DFT results

Calculations on NbCo₂Al in P4/mmm with GGA-PBEsol yield a θD from elastic constants of 508.0 K. Calculations on GaAlBAs₃ in P3m1 (+2% (112̄0) biaxial strain) with HSE03 yield a calculated smallest valence-to-conduction band gap at the same k-point of 0.583 eV. With GGA-PBE, we obtain for hcp Sn in P63/mmc an average DOS within approximately ±0.2 eV of the Fermi level of 0.536 states/eV per atom, a mean carrier speed at the Fermi energy of 12.01 10⁵ m/s and a relative energy (diamond lattice taken as zero) of 74.53 meV/atom. With r²SCAN, we obtain for NaCl-type ZnSe an atomic volume of 18.8 Å³ per atom. In experiments on ZnSe (F-43m), the volume is 22.55 Å³/atom (diffraction).